First-principles data

With r²SCAN+SOC, we obtain for Zn₂Pb₂BeTe₅ (R3m, no. 160) (remark: doubtful: it includes the strain energy of another functional's geometry) an E_form of -0.35 eV per atom.
Calculations on ZrNbV4 (F-43m) (-0.5% uniaxial strain along [111]) with PET-OMAD-S (machine-learned potential) (remark: without LO-TO splitting) yield an ω_max(Γ) of 319 cm-1.
With DFT-PBEsol, we obtain for ordered KNa₀.₅Li₀.₅Te (P4̄m2, no. 115) an average electron effective mass of 0.22 m_e.
Calculations on MnGa2S4 (I-4) (+1.5% biaxial strain in the (001) plane) with r²SCAN+rVV10 yield a maximum site-projected spin moment of 4.354 μ_B, an E(ε) − E(0) of 1.470 meV per atom and a ⟨σ_∥⟩ (tension positive) of 0.724 GPa.
As measured, unstrained MoSi2 (hexagonal C40, P6222) has a = 4.642, c = 6.529 Å (metastable phase). As measured, unstrained MoSi2 (β, CrSi2 type, P6222) has a density of 6.32 g/cm³. With DFT (r2SCAN), we obtain for beta-molybdenum disilicide (+1.2% (101̄0) biaxial strain) a lattice parameter c of 6.656 angstrom, a mass per unit volume of 6.215 g/cc, an average nearest-neighbor distance ⟨d_NN⟩ of 2.578 angstrom, a distance from silicon to the closest atom in its first coordination shell of 2.569 angstrom, a longest Si bond length in the first coordination shell of 2.690 angstrom and a lattice strain perpendicular to the (101̄0) planes of -0.521 %.
With DFT-PBEsol, we obtain for PdAuCuSn2 (P3m1) a single-crystal elastic constant C33 of 190.3 GPa, a single-crystal elastic constant C44 of 19.37 GPa, a Drude plasma energy ħω_p averaged over directions of 5.947 eV, a free-carrier plasma energy in the ab plane of 6.497 eV, a c-axis Drude plasma frequency of 4.655 eV and a product of resistivity and electron mean free path, averaged over directions of 13.11 10⁻¹⁶ Ω m².
Calculations on Cs4Na2Li2Te3Se (Fmm2) with PET-OMat-S (machine-learned potential) yield a volume per atom of 37.5 Å³/atom.
With DFT-PBEsol, we obtain for V₅Si (Cmmm, no. 65) (under 1.5 GPa) (remark: without LO-TO splitting) an ω_max(Γ) of 398 cm-1.
With DFT (r2SCAN), we obtain for SrGe2Se3 (P-3m1) an E_form of -0.80 eV per atom.
Calculations on CrAl4 (Im-3m) with DFT (LDA) yield a volume per atom of 17.4 Å³/atom.
Calculations on In4CN2O (I-42m) with DFT-PBEsol yield a volume per atom of 15.9 Å³/atom.
With DFT-PBEsol, we obtain for CdKSbBrCl₅ (P1, no. 1) (remark: doubtful) an orientationally averaged effective hole mass (harmonic average) of 3.918 m_e.
Calculations on Mo₂Ta₅ (R3̄m, no. 166) with DFT-PBEsol yield a single-crystal elastic constant C33 of 355.9 GPa, a single-crystal elastic constant C44 of 75.27 GPa, an isotropic Poisson ratio (VRH) of 0.359, a longitudinal sound velocity v_l (polycrystalline) of 4.559 km s⁻¹, a S-wave velocity of the polycrystalline material of 2.141 km s⁻¹ and a θ_D from elastic constants of 279.7 K.
In the lab, SbTaO4 (Pnna) shows a volume of 13.37 Å³/atom (diffraction). Calculations on SbTaO₄ (Cmc2₁, no. 36) with SevenNet-0+D3(BJ) (machine-learned potential) yield a volume per atom of 13.8 Å³/atom.
With rVV10, we obtain for Sn₂ZrSe₆ (R3̄, no. 148) (keeping the TiSn₂Se₆ lattice) an electronic density of states near the Fermi level (within about 0.2 eV) of 0.364 states/eV per atom.
With hybrid DFT (HSE06), we obtain for Ni5Pb (R32) a computed VBM–CBM gap of 0.00 eV.
With rMS-RPBEl, we obtain for NiRh₂Co (I4̄m2, no. 119) a net magnetic moment μ of 0.85 μB per atom.
Measurements on Ga0.75Al0.25As (alloy, F-43m) find a band gap of 1.81 eV (film, 300 K, direct, reflectivity). Calculations on ordered Ga₀.₇₅Al₀.₂₅As (Cm, no. 8) (keeping the Ga₃AlP₄ lattice) with TASK yield a computed VBM–CBM gap of 0.70 eV.
With PET-MAD-S 1.6 (machine-learned potential), we obtain for Mo₃C₂ (C2/m, no. 12) a volume per atom of 11.5 Å³/atom.
Calculations on Ni3Zn (Pm-3m) with PBEsol+DMFT yield a maximum dynamically screened moment of a d shell in the paramagnetic state of 0.233 μ_B, a largest instantaneous d-shell moment m_inst of 0.991 μ_B and a quasiparticle mass enhancement 1/Z of 1.985.
Calculations on Zn₃CdMg₂Te₆ (P3m1, no. 156) with DFT (LDA) yield an average electron effective mass of 0.10 m_e.
Calculations on PbTi₅ (P2/m, no. 10) with PET-OMAD-S (machine-learned potential) yield a frequency of the highest optical mode at Γ in the computed cell of 249.3 cm-1.
Calculations on SnPb₅S₄Se₂ (P3̄m1, no. 164) with r²SCAN+rVV10 (remark: doubtful) yield an orientationally averaged effective hole mass (harmonic average) of 0.111 m_e.
Calculations on stannite-type HgCu₂SiTe₄ (+0.8% [100] uniaxial strain) with hybrid DFT (HSE06) yield a computed minimum direct band gap of 0.807 eV.